{"formula": "α-quartz SiO2", "case": "+2.4% biaxial strain in the (10-10) plane", "xc": "PBE", "atomic volume [Å³/atom]": 14, "measured": "unstrained SiO2 (P3121): volume = 12.58 Å³/atom (diffraction)"}
{"formula": "PdCuPtSn", "sg": "No. 216", "case": "on the lattice of AgCuPtSn", "xc": "PW91", "electronic density of states near the Fermi level (within about 0.2 eV) [states/eV per atom]": 0.436, "average Fermi velocity [10⁵ m/s]": 8.112}
{"formula": "Sn2GeSiO8", "sg": "No. 115", "xc": "LAK", "remark": "doubtful: it includes the strain energy of another functional's geometry", "E_form [eV/atom]": -1.9}
{"formula": "Cs2MnFeS4", "sg": "No. 44", "case": "-1% biaxial strain in the (001) plane", "xc": "PBE", "remark": "not the ground state", "maximum local spin moment [μ_B]": 2.262, "strain energy per atom [meV atom⁻¹]": 0.774, "average of the two in-plane principal stresses (tension taken as positive) [GPa]": -0.345}
{"formula": "Zr5C2P3", "sg": "No. 166", "xc": "LAK", "calculated E_g [eV]": 0.0}
{"formula": "TaVO5", "sg": "No. 8", "xc": "PBE", "conduction-band effective mass [m_0]": 3.49}
{"formula": "Hf5ZrN6", "sg": "No. 10", "case": "+1% uniaxial strain along [010]", "xc": "r2SCAN", "lattice parameter a [angstrom]": 5.539, "lattice parameter b [angstrom]": 3.226, "unit-cell parameter c [angstrom]": 7.814, "ρ_calc [g/cm3]": 12.70, "average nearest-neighbor distance [angstrom]": 2.243, "shortest center-to-vertex distance in the N coordination polyhedron [angstrom]": 2.223}
{"formula": "In2GaSb3N6", "sg": "No. 8", "xc": "revTPSS", "calculated E_g [eV]": 0.7}